Calculated properties

Within PBEsol, ordered PbZr0.5Ti0.5O3 (No. 107) (under uniaxial strain of +2.4% in the [001] direction, other dimensions fixed) (remark: without LO-TO splitting) is found to have a highest phonon wavenumber at q = 0 (without LO–TO splitting) of 784 cm-1.
Pt3TiS6Se2 (No. 156) ((0001)-plane biaxial strain: +2.4%) was studied in GFN1-xTB (tight binding), where its N(E) within ~0.4 eV of EF equals 0.599 states/eV per atom, its strain energy equals 5.876 meV per atom and its mean biaxial stress (tension positive) equals 2.388 GPa.
WNb3O8 (No. 10) (ε_[010] = -3%, uniaxial) was studied in PBEsol, where its a equals 4.980 Å, its length of lattice vector b equals 2.732 Å, its c-axis lattice parameter equals 9.978 Å, its mass per unit volume equals 7.222 g cm⁻³, its average nearest-neighbor distance equals 1.990 Å and its minimum first-shell coordination distance d_min of O equals 1.958 Å.
Within MACE-MPA-0+D3(BJ) (machine-learned potential), a 2D sheet of ordered Hf0.75Ti0.25S2 (-2% in-plane biaxial strain) is found to have a lowest zone-centre optic mode frequency (negative when imaginary) of 31.37 cm-1.
Within r2SCAN, zinc-blende Si0.5Sn0.5 is found to have an average volume per atom of 27.2 Å^3/atom.
Within PBEsol, C15 Zn2Hf (No. 227) is found to have a lowest zone-centre optic mode frequency (negative when imaginary) of 115.3 cm-1.
rutile GeO2 (No. 136) was studied in HSE06, where its calculated Eg equals 3.69 eV. When it is measured, the band gap is 4.68 eV (rutile).
Within HSE06@PBE, a 2D sheet of GaSbBr6 (+6% in-plane biaxial strain) is found to have an E_vac − E_VBM of 7.52 eV.
AlNi2Sb (No. 99) ((100)-plane biaxial strain: +3%) was studied in PBE (remark: doubtful), where its strain energy equals 5.973 meV per atom.
Within GFN1-xTB (tight binding), ordered In0.5Ga0.5N (No. 115) (ε_[110] = +2%, uniaxial) is found to have a strain energy of 1.430 meV per atom and a σ_uniaxial (tensile > 0) of 1.567 GPa.
B1-MoN (Fm-3m) was studied in PBE, where its average volume per atom equals 10.2 Å^3/atom. When MoN (P63mc) is measured, the volume is 10.01 Å³/atom (diffraction).
Within PET-MAD-S 1.6 (machine-learned potential), β-Sn3N4 ((0001)-plane biaxial strain: +3%) (remark: without LO-TO splitting) is found to have a highest phonon wavenumber at q = 0 (without LO–TO splitting) of 717 cm-1.
ordered Zn0.5Cd0.5O (No. 123) ((100)-plane biaxial strain: +3.6%) was studied in r2SCAN (remark: without LO-TO splitting), where its highest phonon wavenumber at q = 0 (without LO–TO splitting) equals 422 cm-1.
Within PBE, NbScCa2O6 (No. 123) is found to have a harmonic average of the effective mass of holes over crystal directions of 1.375 m₀.
Within PBEsol, SnGeBi2Te5 (No. 8) (ε_[100] = +2.4%, uniaxial) is found to have an a of 13.99 Å, a length of lattice vector b of 6.174 Å, a c-axis lattice parameter of 9.752 Å, a mass per unit volume of 7.002 g cm⁻³, an average nearest-neighbor distance of 2.950 Å and a minimum first-shell coordination distance d_min of Ge of 2.833 Å.
Within LDA, NiCo2Si6 (No. 164) ((0001)-plane biaxial strain: -1.2%) is found to have a N(E) within ~0.2 eV of EF of 0.237 states/eV per atom.